Simulation summary

Calculations on AgHf2Se4 in P2/c with r²SCAN+rVV10 yield a density of 7.70 g/cm³, an energy above competing phases of 34 meV/atom, a cohesive energy of 5.20 eV/atom and a states at Fermi level of 0.14 per eV per atom.
With r²SCAN, we obtain for CsBiMoSe5 in P3 a computed least direct gap of 0.90 eV.
Calculations on AgZn3ScSe5 in P3m1 with r²SCAN+rVV10 yield a magnetic moment of 0.00 μB/atom.
Calculations on Cu2RuO5 in P2/m with r²SCAN (remark: the magnetic order is undecided) yield a magnetic moment of 0.06 μB/atom.
With PBEsol, we obtain for Co3Ni2Rh6Be2Al3 in P4/mmm a density of 8.96 g/cm³ and a states at Fermi level of 0.59 per eV per atom.
Calculations on Ba3Ta4TcO15 in P4/mbm with HSE06 yield a computed band gap of 2.47 eV.
With r²SCAN, we obtain for CrCoGa in P-3m1 a largest atomic moment of 3.07 μB, a magnetisation of 0.13 T, a size of the spin polarisation at Fermi level of 14 % and a lead of parallel spins over the best other order of -219.2 meV per magnetic atom.
Calculations on Ag2RhHfO5 in P21 with the learned potential PET-MAD, at its own relaxed structure and not DFT's yield a volume in a learned potential, at its own relaxed structure of 12.77 Å³ per atom, a formation energy in a learned potential, at its own relaxed structures of -1.562 eV per atom and an energy above rivals in a learned potential, at its own relaxed structures of 74 meV per atom.
Calculations on Tl2CaO2 in P-3m1 (no spin) with r²SCAN yield a volume of 19.6 Å³/atom.
With r²SCAN+rVV10, we obtain for Al5BiP4 in Cmc21 a magnetic moment of 0.00 μB/atom.
Calculations on L12 CoNi3 in Pm-3m with r²SCAN yield a largest atomic moment of 1.95 μB, a magnetisation of 1.12 T, a size of the spin polarisation at Fermi level of 77 % and a lead of parallel spins over the best other order of 69 meV per magnetic atom. As measured, CoNi3 (alloy, Fm-3m) has an ordered moment of 1.9 μB (for Co, neutron diffuse scattering) and a saturation moment per atom of 0.9625 μB (magnetic induction).
With r²SCAN, we obtain for Nb8Si in P4/mmm a magnetic moment of 0.00 μB/atom.
Calculations on AlRuO3 in I4/mmm with r²SCAN yield a magnetic moment of 0.00 μB/atom.
Calculations on Ni2Cu3Bi3 in P4/mmm with r²SCAN+rVV10 yield a formation energy of 0.23 eV/atom.
With a learned potential, on a structure that the potential relaxed and DFT didn't, we obtain for LaYC2 in Cm a volume by a learned potential, on a structure that it relaxed and DFT didn't of 21.32 Å³ per atom, a formation energy by a learned potential, on a structure that it relaxed and DFT didn't of -0.281 eV per atom and an energy above rivals by a learned potential, on a structure that it relaxed and DFT didn't of 82 meV per atom.
With r²SCAN+rVV10, we obtain for an InAs(331) slab a surface energy of 0.89 J/m2. As measured, InAs (F-43m) has a surface energy of 0.43 J/m² (single crystal, (110) face, indentation).